Q: What does HSE06@PBE give for the (100) surface of Ga3PAs2 (space group Imm2) (5.9 Å film)?
A: The calculated minimum direct band gap is 1.385 eV.

Task: estimate the SCAN result for a 2D sheet of ordered GeS$_{0.5}$Se$_{0.5}$ (space group No. 11) (2 layers).
Answer: calculated minimum direct band gap 1.361 eV
In experiments on bulk GeS0.5Se0.5 (alloy, Pnma), the smallest direct gap is 1.38 eV (polarised absorption and photoreflectance).

Task: estimate the PBE0@PBE result for a 2D sheet of ordered MoS$_{1.5}$Se$_{0.5}$ (space group No. 12) (1 layer).
Answer: calculated minimum direct band gap 2.908 eV

Task: estimate the HSE06@PBE result for a 2D sheet of 3R-MoS$_{2}$ (space group No. 160) (2 layers) (remark: doubtful: the step to a band edge, which was taken from another method's bands, may not hold here).
Answer: calculated minimum direct band gap 2.358 eV

Task: estimate the HSE06@PBE result for a (110) surface slab of MgO (about 7 Å thick, with Zn for the outermost Mg).
Answer: calculated minimum direct band gap 2.669 eV

Task: estimate the HSE06@PBE result for the (100) surface of SnSi2Ge3 (space group Pmn21) (6.2 Å film, hydrogen-capped).
Answer: calculated minimum direct band gap 2.159 eV

Task: estimate the HSE06 result for cubic Li$_{2}$S.
Answer: calculated minimum direct band gap 5.318 eV

Q: What does PBEsol give for C2Si (space group P3m1)?
A: The calculated minimum direct band gap is 3.004 eV.

Q: What does rev-vdW-DF2 give for a 2D sheet of ordered SnS$_{0.5}$Se$_{0.5}$ (space group No. 26) (1 layer)?
A: The calculated minimum direct band gap is 1.245 eV.

Q: What does PW91 give for ordered Ge$_{0.5}$Si$_{0.5}$O$_{2}$ (space group No. 20)?
A: The calculated minimum direct band gap is 4.270 eV.

Q: What does PBE0@PBE give for a 2D sheet of Bi$_{2}$Te$_{3}$ (space group No. 166) (3 layers)?
A: The calculated minimum direct band gap is 1.186 eV.
As measured, bulk Bi2Te3 (R-3m) has a smallest direct gap of 0.18 eV.

Q: What does HSE06 give for Bi$_{2}$GeTe$_{4}$ (space group No. 166)?
A: The calculated minimum direct band gap is 1.019 eV.
Experiment gives it a band gap of 0.2 eV (0 K).

Task: estimate the HSE06 result for CuPt-ordered Ga$_{0.5}$Al$_{0.5}$As (space group No. 160).
Answer: calculated minimum direct band gap 1.881 eV

Q: What does PBE+U give for the rutile O$_{2}$Ti(001) surface (5.9 Å film)?
A: The calculated minimum direct band gap is 3.080 eV.
As measured, bulk O2Ti (rutile, P42/mnm) has a smallest direct gap of 3.2 eV.

Q: What does HSE06@PBE give for the (100) surface of ZrO2 (space group P42/nmc) (9.0 Å film)?
A: The calculated minimum direct band gap is 4.995 eV.
In experiments on ZrO2 (tetragonal, P42/nmc), the smallest direct gap is 5.87 eV (film, nanostructure, 5 nm layers in Al2O3 nanolaminate, Al2O3 absorption subtracted, optical transmission and reflection).

Task: estimate the HSE06@PBE result for a 2D sheet of BiSb$_{3}$SeTe$_{5}$ (space group No. 8) (2 layers).
Answer: calculated minimum direct band gap 0.619 eV

Q: What does HSEsol give for the ordered Sc$_{0.5}$In$_{0.5}$N(11$\bar{2}$0) surface (space group No. 156) (3.5 Å film)?
A: The calculated minimum direct band gap is 2.647 eV.

Q: What does PBE0@PBE give for the LiNbO3-type LiO$_{3}$Ta(11$\bar{2}$0) surface (10.3 Å film)?
A: The calculated minimum direct band gap is 6.051 eV.
Measurements on bulk LiO3Ta (R3c) find a smallest direct gap of 4.9 eV (298 K).

Task: estimate the HSE06 result for the cubic BP(110) surface (14.4 Å film).
Answer: calculated minimum direct band gap 2.159 eV
As measured, BP (F-43m) has a smallest direct gap of 4.25 eV (film, photo- and electroreflectance).

Task: estimate the HSE06@PBE result for MoS$_{6}$W$_{2}$ (space group No. 8).
Answer: calculated minimum direct band gap 2.163 eV

Task: estimate the PBE+D3(BJ)+SOC result for the (110) surface of zinc-blende MgSe (space group F-43m) (10.5 Å film).
Answer: calculated minimum direct band gap 2.700 eV
As measured, bulk MgSe (zincblende, F-43m) has a band gap of 4.0 eV.

Q: What does LDA give for the (11-20) surface of InAlSb2 (space group R3m) (6.7 Å film) (remark: doubtful: the gap is so narrow that the bands may be crossed or inverted)?
A: The calculated minimum direct band gap is 0.310 eV.

Q: What does PBE give for the Al$_{2}$NP(11$\bar{2}$0) surface (space group No. 156) (5.2 Å film)?
A: The calculated minimum direct band gap is 1.630 eV.

Q: What does HSEsol give for the LaNaO$_{2}$(110) surface (space group No. 141) (6.8 Å film)?
A: The calculated minimum direct band gap is 3.217 eV.

Q: What does PBE give for Ba$_{2}$Cl$_{2}$PRb (space group No. 187)?
A: The calculated minimum direct band gap is 1.401 eV.

Task: estimate the LDA result for C$_{5}$GeSi$_{2}$ (space group No. 8).
Answer: calculated minimum direct band gap 1.744 eV

Q: What does HSE06@PBE give for the Li$_{3}$Sb(11$\bar{2}$0) surface (space group No. 194) (6.8 Å film)?
A: The calculated minimum direct band gap is 1.415 eV.
As measured, Li3Sb (Fm-3m) has a smallest direct gap of 3.1 eV (film, optical).

Task: estimate the HSE06@PBE result for a 2D sheet of Br$_{12}$LiNaNb$_{2}$ (space group No. 7) (2 layers).
Answer: calculated minimum direct band gap 2.777 eV

Task: estimate the r2SCAN+D3(BJ) result for the GeN$_{4}$Sn$_{2}$(010) surface (space group No. 11) (8.3 Å film).
Answer: calculated minimum direct band gap 0.402 eV

Task: estimate the PBEsol result for the B1 OSr(110) surface (3.6 Å film).
Answer: calculated minimum direct band gap 1.935 eV
Measurements on bulk OSr (NaCl structure, Fm-3m) find a smallest direct gap of 5.79 eV (2 K, at X).

Task: estimate the HSE06@PBE result for ordered ZnS$_{0.5}$Se$_{0.5}$ (space group No. 156).
Answer: calculated minimum direct band gap 2.646 eV

Q: What does HSE06@PBE give for a (0001) surface slab of Al$_{2}$O$_{3}$ (about 9 Å thick, with In for the outermost Al)?
A: The calculated minimum direct band gap is 3.595 eV.